Cd₅SSe₂Te₂(112̄0) slab in R3m, No. 160, d_slab = 6.7 Å
functional: PBE+D3
conduction band minimum below the vacuum level: 3.9 eV

molybdenum dioxide, sheet
functional: GGA-PBE
conduction band minimum below the vacuum level: 5.7 eV

In₂PSb(112̄0) slab in R3m, No. 160, d_slab = 8.9 Å
functional: GGA-PBE
conduction band minimum below the vacuum level: 4.0 eV

lead bromide in Cmce, No. 64, sheet, 3L
functional: rev-vdW-DF2
conduction band minimum below the vacuum level: 4.5 eV

Bi₂BrICl₄, sheet
functional: PBE+D3(BJ)
remark: doubtful
conduction band minimum below the vacuum level: 4.2 eV

InGaSe₃ in R3m, No. 160, sheet, thickness 1 layer
functional: LDA
remark: doubtful
conduction band minimum below the vacuum level: 5.9 eV

MoSeTe in P63mc, sheet, 1 layer
functional: LDA
remark: doubtful
conduction band minimum below the vacuum level: 3.6 eV

Ba₂Sn(010) slab in Pnma, No. 62, d_slab = 11.1 Å
functional: r²SCAN
conduction band minimum below the vacuum level: 2.1 eV

GaAlAs₂(112̄0) slab in P3m1, No. 156, d_slab = 16.0 Å
functional: LDA
conduction band minimum below the vacuum level: 4.2 eV

rhombohedral lanthanum aluminate(112̄0) slab in R3̄c, No. 167, d_slab = 8.0 Å
functional: GGA-PBEsol
conduction band minimum below the vacuum level: 2.4 eV

gallium(III) sulfide(110) slab in Imm2, No. 44, d_slab = 13.7 Å
functional: GGA-PBE
conduction band minimum below the vacuum level: 4.1 eV

WSeTe in R3m, sheet, 3 layers
functional: r2SCAN+rVV10
remark: doubtful
conduction band minimum below the vacuum level: 5.4 eV

Ag₄WO₄(001) slab in I4/mmm, No. 139, d_slab = 7.3 Å
functional: r²SCAN
conduction band minimum below the vacuum level: 4.9 eV

InGaAlAs₃, (010) film, ~10 Å thick ({100} of the parent tetragonal lattice), outermost As replaced by P
functional: GGA-PBE
conduction band minimum below the vacuum level: 4.3 eV

silica, (110) film, ≈11-Å-thick layer
functional: r²SCAN
conduction band minimum below the vacuum level: 4.2 eV

calcium bromide, (001) film, t ≈ 11 Å, outermost Ca atoms replaced with Sn
functional: GGA-PBE
conduction band minimum below the vacuum level: 3.3 eV

B₂NP(112̄0) slab in R3m, No. 160, d_slab = 7.2 Å
functional: GGA-PBEsol
conduction band minimum below the vacuum level: 4.9 eV

distrontium silicide(010) slab in Pnma, No. 62, d_slab = 10.2 Å
functional: GGA-PBE
conduction band minimum below the vacuum level: 2.5 eV

α-lithium oxide(111) slab, d_slab = 13.2 Å
functional: GGA-PBEsol
conduction band minimum below the vacuum level: 0.9 eV

Ga₃Al₂As₅(100) slab in Imm2, No. 44, d_slab = 6.1 Å
functional: HSE06@PBE
conduction band minimum below the vacuum level: 4.6 eV

Sc2AlN3 in Immm, (001) surface, 9.2 Å film
functional: GGA-PBE
conduction band minimum below the vacuum level: 2.4 eV

germanium monosulfide in R3m, No. 160, sheet, thickness 1 layer
functional: rev-vdW-DF2
remark: doubtful
conduction band minimum below the vacuum level: 4.2 eV
observed: GeS (Pnma): electron affinity = 4.11 eV (photoemission ionisation energy minus band gap)

zinc telluride(110) slab, d_slab = 10.9 Å
functional: r2SCAN+D4
conduction band minimum below the vacuum level: 3.2 eV
observed: ZnTe (F-43m): electron affinity = 3.53 eV

high-temperature clinoenstatite (magnesium metasilicate) in C2/c, No. 15, (001)-oriented surface, d_slab = 9.8 Å
functional: GGA-PBEsol
conduction band minimum below the vacuum level: 3.1 eV